Simulation summary

Ca5Pt2Sn [I4/mcm, #140] was studied in r2SCAN, where its volumetric mass density equals 5.33 g/cm³, its E_hull (compound itself excluded from the hull) equals -13 meV atom⁻¹, its energy of cohesion equals 4.00 eV per atom and its N(EF) equals 0.51 per eV per atom. TlZnGaS4 [I-4] was studied in G0W0 from r2SCAN, where its calculated G0W0 band gap equals 2.31 eV. cubic cesium lithium molybdate was studied in r2SCAN, where its formation energy from the elements equals -2.25 eV per atom. sodium zirconate (Na2ZrO3) [C2/m, #12] was studied in r2SCAN, where its formation energy from the elements equals -2.81 eV per atom. As measured, Na2ZrO3 (C2/c) has a formation enthalpy of -1686 kJ/mol (powder, 298.15 K, hydrofluoric-acid solution calorimetry). PbGeO3 [P21/c] was studied in r2SCAN+rVV10, where its volumetric mass density equals 6.84 g/cm³ and its energy of cohesion equals 4.78 eV per atom. As measured, PbGeO3 (phase not stated) has a density of 6.54 g/cm³ (single crystal). La3Mg2Sb3O14 [Cm, #8] was studied in r2SCAN, where its volume per atom equals 13.1 Å^3/atom. Within r2SCAN, Cu8Sn2S9 [P1, #1] is found to have a formation energy from the elements of -0.37 eV per atom. Al2O3: the α-Al2O3(0001) surface with 1 O and 3 H added, structure b981cb was studied in PBEsol, where its energy relative to the starting structure equals -3.14 eV.